AlBN2 (space group Pm), +2.4% biaxial strain in the (001) plane, other dimensions held / HSE06@PBE / theoretical band gap: 2.91 eV
ZrSn3S8 (space group R-3m), +0.75% isotropic strain within the (0001) plane / DFT (PBE) / strain normal to the (0001) plane: -0.342 %
CsAu (space group Pm-3m) / HSE06 hybrid DFT / theoretical smallest direct gap: 1.268 eV
CuO2 (space group Fd-3m), at p = 8 GPa / DFT (PBEsol) / density of states within about 0.4 eV of the Fermi level: 1.053 states/eV per atom / largest spin moment on one atom: 0.000 μB
HfSe3, sheet / DFT (PBE) / electron affinity: 4.93 eV
SnPbS2 (space group P4mm) / vdW-DF-cx / formation energy: -0.54 eV/atom
Cu2Co3 (space group P-3m1) / SevenNet-0 (machine-learned potential) / elastic constant C11: 163.2 GPa / elastic constant C12: 201.4 GPa / elastic constant C13: 93.49 GPa / elastic constant C33: 321.1 GPa / elastic constant C44: -15.02 GPa
CdSnSe2 (space group P4mm) / DFT (PBE) (remark: doubtful) / density of states within about 0.2 eV of the Fermi level: 0.210 states/eV per atom
BAlNP (space group R3m), -1% isotropic strain within the (0001) plane / DFT (PBEsol) / static dielectric constant: 9.8
GeSe, nanosheet / DFT-LDA (remark: without LO-TO splitting) / highest zone-center phonon frequency: 237 cm-1
InAlO3 (space group P63/mmc), +2% isotropic strain within the (10-10) plane / HSE06@PBE / theoretical smallest direct gap: 3.891 eV
zhangpeishanite (BaFCl) / r2SCAN+D3(BJ) / volume: 23.1 Å³/atom; vs experimental value: volume 23.56 Å³/atom (diffraction)
Hf2TiSe6 (space group Immm) / r2SCAN meta-GGA / density of states within about 0.2 eV of the Fermi level: 0.540 states/eV per atom / spin polarisation near the Fermi level: 70.86 % / largest spin moment on one atom: 0.599 μB
Zr2Sn3S5Se5 (space group P3m1) / rev-vdW-DF2 / volume: 24.5 Å³/atom
Fe2PtMn9 (space group P4/mmm), +3% [100] uniaxial strain, lateral dimensions fixed / DFT-LDA / density of states within about 0.4 eV of the Fermi level: 1.462 states/eV per atom / energy relative to the unstrained cell: 13.54 meV/atom / uniaxial stress, positive in tension: 13.23 GPa
gray selenium (Se), -1% isotropic strain within the (11-20) plane / PBEsol+D3(BJ) / theoretical band gap: 0.44 eV; vs experimental value: unstrained Se (P3121): band gap 1.8 eV (298 K)
SnSi2CGe2 (space group P3m1), -2% isotropic strain within the (0001) plane / r2SCAN meta-GGA / energy relative to the unstrained cell: 11.59 meV/atom / mean in-plane stress, positive in tension: -4.946 GPa
ZrCl, nanosheet, ε_biax = +1.6% in plane / DFT-LDA (remark: doubtful) / density of states within about 0.2 eV of the Fermi level: 0.214 states/eV per atom
Pt4SSe4Te3 (space group Cm), +3.6% isotropic strain within the (001) plane / r2SCAN+D3(BJ) / density of states within about 0.4 eV of the Fermi level: 0.237 states/eV per atom / energy relative to the unstrained cell: 18.50 meV/atom / mean in-plane stress, positive in tension: 3.509 GPa
Bi2Se3 (space group Pnma), -1.6% biaxial strain in the (010) plane / GFN1-xTB (tight binding) / energy relative to the unstrained cell: 3.966 meV/atom / mean in-plane stress, positive in tension: -1.602 GPa
Ba3ZrTi2O9 (space group Cmm2), at 7.5 GPa / DFT (PBEsol) / lattice constant a: 5.631 Å / lattice constant b: 16.90 Å / lattice constant c: 4.063 Å / density: 6.382 g/cm³ / mean distance to the nearest neighbour: 2.094 Å / shortest distance from Ba to its first shell of neighbours: 2.739 Å
Mg2CdZnO4 (space group P4/mmm), +2% biaxial strain in the (110) plane, other dimensions held / MACE-MPA-0 (machine-learned potential) / energy relative to the unstrained cell: 8.903 meV/atom / mean in-plane stress, positive in tension: 6.187 GPa
In2Ga2As3Sb (space group Cm), -4.5% isotropic strain within the (001) plane / DFT (PBEsol) / energy relative to the unstrained cell: 34.28 meV/atom / mean in-plane stress, positive in tension: -4.513 GPa
Sc2In3AlN6 (space group Fmmm), +2.25% shear strain between [010] and [001] / r2SCAN meta-GGA / mean distance to the nearest neighbour: 2.191 Å / shortest distance from In to its first shell of neighbours: 2.259 Å / longest distance from In to its first shell of neighbours: 2.284 Å
Cu (space group Fm-3m) / DFT (PBEsol) / bulk modulus: 166 GPa; vs experimental value: bulk modulus 137 GPa
Zr3CN2 (space group P-3m1), +2% biaxial strain in the (0001) plane / SevenNet-0 (machine-learned potential) / energy relative to the unstrained cell: 11.62 meV/atom / mean in-plane stress, positive in tension: 7.231 GPa
double perovskite Sr2AlTaO6 (space group Fm-3m) / DFT (PBE) / formation energy: -3.08 eV/atom
Ba2HfPbO6 (space group P4/mmm) / DFT-LDA / volume: 14.5 Å³/atom
EuWC2 (space group Pnma) / PBE+U / lattice constant a: 5.820 Å / lattice constant b: 3.852 Å / lattice constant c: 10.51 Å
In3GaSb4 (space group P-43m) / PW91 / volume: 34.5 Å³/atom
LuNbN2Br2, nanosheet / HSE06 hybrid DFT / theoretical smallest direct gap: 1.664 eV
AgCrS2 (space group R3m) / DFT (PBEsol) / lattice constant a: 3.475 Å / lattice constant c: 19.99 Å / density: 5.337 g/cm³ / mean distance to the nearest neighbour: 2.374 Å; vs experimental value: a = 3.488, c = 20.414 Å (4 K, diffraction)